First-principles data

crystal	symmetry	expt.	method	MLIP-relaxed volume (no DFT relaxation) [Å3/atom]	energy of formation ΔEf from a machine-learned interatomic potential at the geometry optimized with that potential rather than DFT [eV/atom]	ML-potential decomposition energy (negative if stable, structure relaxed by the potential and not by DFT) [meV atom⁻¹]
AlBa2KSe4	P213	-	a learned potential, on a structure that the potential relaxed and DFT didn't	31.40	-1.765	119
CsGa4Pb2Si12Zr18	Immm	-	a learned potential, on a structure that the potential relaxed and DFT didn't	19.36	-0.804	38
AlGe3Ti5	P63/mcm	-	a learned potential, on a structure that the potential relaxed and DFT didn't	15.61	-0.575	78
Ba4KO4	I4/m	-	a learned potential, on a structure that the potential relaxed and DFT didn't	24.10	-2.422	131
Ga4KPt3	P4/mmm	-	a learned potential, on a structure that the potential relaxed and DFT didn't	18.85	-0.464	122
Ta5C3N	Cm	-	a learned potential, on a structure that the potential relaxed and DFT didn't	11.84	-0.798	68
Cd3Ni2O6	R-3c	-	a learned potential, on a structure that the potential relaxed and DFT didn't	11.42	-1.097	90
GeIrPr	P4/nmm	-	a learned potential, on a structure that the potential relaxed and DFT didn't	20.49	-0.828	30
Cd2Hf3Se8	P4332	-	a learned potential, on a structure that the potential relaxed and DFT didn't	26.54	-1.197	107
KNReTe7W5	P1	-	a learned potential, on a structure that the potential relaxed and DFT didn't	24.34	-0.128	142
MoSiTc2	P4/mmm	-	a learned potential, on a structure that the potential relaxed and DFT didn't	13.82	-0.234	76
Cu5S2Te	I41md	-	a learned potential, on a structure that the potential relaxed and DFT didn't	17.57	-0.079	129
Cs6O15Sc8	C2/m	-	a learned potential, on a structure that the potential relaxed and DFT didn't	16.55	-3.117	44
CsO5TaTi	Pnma	-	a learned potential, on a structure that the potential relaxed and DFT didn't	15.20	-3.051	-8
Pb2MnO4	P42/mbc	Pb2MnO4 (P-421c): volume 14.98 Å³/atom (diffraction)	a learned potential, on a structure that the potential relaxed and DFT didn't	15.03	-1.463	22
LaNb3O9	P21/m	-	a learned potential, on a structure that the potential relaxed and DFT didn't	12.03	-3.129	-2
TaTi4Tl2W3	P4mm	-	a learned potential, on a structure that the potential relaxed and DFT didn't	18.07	0.088	183
Ti7PNS15	R3m	-	a learned potential, on a structure that the potential relaxed and DFT didn't	20.25	-1.132	125
Al8Ba3La	Pmma	-	a learned potential, on a structure that the potential relaxed and DFT didn't	25.78	-0.340	28
Cd7InNTe31Zn24	R3m	-	a learned potential, on a structure that the potential relaxed and DFT didn't	28.80	-0.533	26
CLa2Sn3Y3	P63/mcm	-	a learned potential, on a structure that the potential relaxed and DFT didn't	26.58	-0.760	98
CsRu4Si2As2	P4/mmm	-	a learned potential, on a structure that the potential relaxed and DFT didn't	18.50	-0.391	132
AgNTi2	C2/m	-	a learned potential, on a structure that the potential relaxed and DFT didn't	13.51	-0.916	84
NiRh3Bi8	Cm	-	a learned potential, on a structure that the potential relaxed and DFT didn't	23.86	-0.141	11
tantalum digermanide	Cmcm	TaGe2 (P6222): volume 15.79 Å³/atom (diffraction)	a learned potential, on a structure that the potential relaxed and DFT didn't	16.47	-0.062	220
CsRu2B2	I4/mmm	-	a learned potential, on a structure that the potential relaxed and DFT didn't	20.20	0.107	377
copper metasilicate	R-3	-	a learned potential, on a structure that the potential relaxed and DFT didn't	15.46	-2.191	27
Li31GdCO7Cl16	P4mm	-	a learned potential, on a structure that the potential relaxed and DFT didn't	13.68	-1.944	74
LiNb2O5	C2/m	-	a learned potential, on a structure that the potential relaxed and DFT didn't	11.23	-2.692	100
Ge2N3Ti4	P63/mmc	-	a learned potential, on a structure that the potential relaxed and DFT didn't	11.81	-1.294	47
GeZnZr	P4/nmm	-	a learned potential, on a structure that the potential relaxed and DFT didn't	17.01	-0.550	55
Ga2O3Ti4	P-3m1	-	a learned potential, on a structure that the potential relaxed and DFT didn't	13.40	-1.699	297